According to HISS, Tm2S3 [Ia-3] (on the r2SCAN structure) (remark: 4f levels left out) has a calculated band gap of 3.65 eV. Experiment gives Tm2S3 (cubic) a band gap of 2.43 eV. At the G0W0@HSE06 level, orthorhombic PbCl₂ (geometry optimized at the r²SCAN+rVV10 level) shows a calculated band gap of 5.83 eV. As measured, it has a band gap of 4.88 eV (orthorhombic, 298 K). According to G0W0@PBE, Tm2ZnS4 [Pnma] (on the r2SCAN structure) (remark: 4f levels left out) has a calculated band gap of 3.80 eV. Experiment gives it a band gap of 3.6 eV (olivine type). At the HSE06, corrected for spin-orbit coupling level, Li2WO4 [R-3] shows a calculated band gap of 6.86 eV. Measurements on Li2WO4 (R-3) find an optical gap of 4.1 eV (direct allowed Tauc fit, UV-Vis Kubelka-Munk Tauc plot). According to B3LYP, BiTeI [P3m1] (remark: it relaxed far from the starting structure) has a calculated band gap of 2.33 eV. As measured, it has a band gap of 0.38 eV. According to G0W0@r2SCAN, K₃Ta₂AsS₁₁ [No. 9] (geometry optimized with r2SCAN) has a calculated band gap of 3.33 eV. In experiments on K3Ta2AsS11 (Cc), the optical gap is 2.21 eV (powder, electronic absorption spectroscopy). According to HSEsol, phenakite-type Li₂BeF₄ has a calculated band gap of 10.05 eV. According to r2SCAN0, B1 SrO (geometry optimized with r2SCAN) has a calculated band gap of 5.85 eV. Experiment gives it a band gap of 5.9 eV (rock-salt). According to B3LYP, FeGe(OH)₆ [No. 1] has a calculated band gap of 3.50 eV. According to r2SCAN meta-GGA, BiVO₂(SeO₃)₂ [No. 14] has a calculated band gap of 2.52 eV. At the r2SCAN0 level, LiN₃ [No. 12] shows a calculated band gap of 6.20 eV. At the G0W0@r2SCAN level, Tl₄PbTe₃ [No. 140] (geometry optimized at the r²SCAN+rVV10 level) shows a calculated band gap of 0.62 eV. Measurements on it find a band gap of 0.19 eV (tetragonal, single crystal, ellipsometry / UV-vis diffuse reflectance). According to r2SCAN0, antifluorite Rb₂O has a calculated band gap of 3.65 eV. At the HLE17 level, seligmannite PbCuAsS₃ (geometry optimized with r2SCAN) shows a calculated band gap of 1.34 eV. Experimentally, it has a band gap of 1.33 eV (295 K). According to r2SCAN+D3, Sr₂CuO₂Br₂ [No. 139] has a calculated band gap of 0.57 eV. According to G0W0@r2SCAN, orthorhombic SiP [Cmc21] (on the r2SCAN+rVV10 structure) has a calculated band gap of 2.11 eV. As measured, it has a band gap of 1.71 eV. At the BEEF-vdW level, B1 MgS shows a calculated band gap of 2.95 eV. At the PBE0 level, AuTeI [P21/c] (on the r2SCAN+rVV10 structure) shows a calculated band gap of 2.00 eV. Experiment gives it an optical gap of 0.9 eV (approximate value, spectral reflectance). According to HSEsol, A15 V3Sn [Pm-3n] has a calculated band gap of 0.13 eV. When V3Sn (Pm-3n) is measured, the band gap is 0 eV (a metal, no gap). According to r2SCANh, Rb₄Ge(P₂S₆)₂ [No. 15] (geometry optimized at the r²SCAN+rVV10 level) has a calculated band gap of 3.09 eV. Experimentally, Rb4Ge(P2S6)2 (monoclinic) has a band gap of 3.0 eV. According to B3LYP, YAG (Y₃Al₅O₁₂) (geometry optimized with r2SCAN) has a calculated band gap of 6.64 eV. Experimentally, Y3Al5O12 (Ia-3d) has an optical gap of 6.4 eV (garnet, single crystal). According to CAM-B3LYP, stibnite Sb2S3 [Pnma] (on the r2SCAN+rVV10 structure) has a calculated band gap of 4.21 eV. When it is measured, the band gap is 1.7 eV (antimonite). At the BLYP level, NiAs-type NiS shows a calculated band gap of 0.00 eV. Experiment gives NiS (P63/mmc) a band gap of 0.15 eV (hexagonal NiAs-type, low-temperature phase, single crystal, optical reflectivity). At the r2SCANh level, monoclinic CuF₂ shows a calculated band gap of 3.27 eV.